DFT results

SrFI [P4/nmm, #129] by HSE06 → calculated band gap 5.54 eV
B3 beryllium monosulfide by PBEsol → average volume per atom 14.2 A^3/atom
ScAuGe [P63mc], -0.5% biaxial strain in the (0001) plane by PBEsol → E_strain 0.794 meV per atom, ⟨σ∥⟩ (tension positive) -1.410 GPa
bromargyrite (silver monobromide), at 2 GPa by PBE → calculated minimum vertical band gap 2.585 eV; vs measured: AgBr (phase not stated) at ambient pressure: smallest direct gap = 4.44 eV (4.2 K, exciton peak plus binding energy, optical absorption)
AlCuNi [P3m1, #156] by r²SCAN → average DOS within approximately ±0.2 eV of the Fermi level 0.500 states/eV per atom, mean Fermi velocity ⟨vF⟩ 5.217 10⁵ m/s
RhAl3 [P-6m2] by LDA (remark: without LO-TO splitting) → highest phonon wavenumber at q = 0 (without LO–TO splitting) 352 1/cm
trigonal yttrium oxide fluoride, at 10 GPa by SevenNet-0 (machine-learned potential) → lowest Γ-point phonon frequency excluding acoustic modes (imaginary reported as negative) 135.3 1/cm
CuAu-ordered AlGaN2 [P-4m2, #115], -0.5% biaxial strain in the (001) plane by PBEsol → elastic Debye temperature θD 722.6 K
rock-salt NaBr [Fm-3m] by revTPSS → calculated minimum vertical band gap 4.473 eV; vs measured: band gap = 7.5 eV (rock-salt, approximate)
zinc-blende GaAs [F-43m], at 1 GPa by PBE → average volume per atom 23.4 A^3/atom; vs measured: GaAs (F-43m) at ambient pressure: volume = 22.59 Å³/atom (diffraction)
wurtzite GaN [P63mc], -2.25% biaxial strain in the (0001) plane, other dimensions held by PBEsol → average nearest-neighbor distance ⟨dNN⟩ 1.914 angstrom, shortest center-to-vertex distance in the Ga coordination polyhedron 1.914 angstrom, d_max from Ga to its first coordination shell 1.930 angstrom
Ga3P2Sb [P3m1, #156], on the lattice of Ga3P2As by PBEsol → average DOS within approximately ±0.2 eV of the Fermi level 0.050 states/eV per atom
GeSi3 [P-4m2] by GW (G₀W₀@PBE) → calculated minimum vertical band gap 1.142 eV
α-aluminium trifluoride by HSE06@PBE → calculated minimum vertical band gap 10.28 eV; vs measured: band gap = 11.0 eV (approximate value)
hexagonal close-packed yttrium, +1.5% biaxial strain in the (11-20) plane by MACE-MPA-0 (machine-learned potential) → average volume per atom 33.1 A^3/atom; vs measured: unstrained Y (P63/mmc): volume = 33.18 Å³/atom (diffraction)
thallium monochloride [Fm-3m, #225] by PBEsol → CBM effective mass 0.32 m₀; vs measured: TlCl (CsCl structure, Pm-3m): electron mass = 0.56 m_e (polaron mass, R point)